{"compound": "LaFe2SbAs", "space_group": "Cmcm", "method": "PET-OMat-S (machine-learned potential)", "volume per atom [Å^3/atom]": 19}
{"compound": "La2PtPdP2", "space_group": "P-6m2", "system": "+2% biaxial strain in the (0001) plane", "method": "SOGGA", "volume per atom [Å^3/atom]": 21}
{"compound": "GdLuCo2Si2", "space_group": "Imma", "method": "r2SCAN meta-GGA", "volume per atom [Å^3/atom]": 17}
{"compound": "CaMgPtGe2", "space_group": "I-4m2", "method": "PET-OMat-S (machine-learned potential)", "volume per atom [Å^3/atom]": 20}
{"compound": "NbZnPt2", "space_group": "P4/mmm", "method": "r2SCAN meta-GGA", "volume per atom [Å^3/atom]": 15}
{"compound": "Pb4CdTeSe4", "space_group": "I4/m", "method": "r2SCAN meta-GGA", "volume per atom [Å^3/atom]": 29}
{"compound": "rock-salt NaBr", "space_group": "Fm-3m", "method": "r2SCAN meta-GGA", "volume per atom [Å^3/atom]": 26, "experiment": "volume = 26.65 Å³/atom (305 K, diffraction)"}
{"compound": "KSrCO3F", "space_group": "P-6m2", "system": "-3% (0001) biaxial strain", "method": "AM05", "volume per atom [Å^3/atom]": 15, "experiment": "unstrained KSrCO3F (P-6m2): volume = 16.07 Å³/atom (293 K, diffraction)"}
{"compound": "Ag2In", "space_group": "Cm", "method": "DFT (PBEsol)", "volume per atom [Å^3/atom]": 18}
{"compound": "BeZnSe2", "space_group": "P-4m2", "method": "PBEsol+D3", "volume per atom [Å^3/atom]": 19}
{"compound": "NaPN2", "space_group": "Fd-3m", "method": "vdW-DF-cx", "volume per atom [Å^3/atom]": 13, "experiment": "NaPN2 (I-42d): volume = 10.78 Å³/atom (diffraction)"}
{"compound": "BaSr2Pb3Se5S", "space_group": "P1", "method": "r2SCAN meta-GGA", "volume per atom [Å^3/atom]": 31}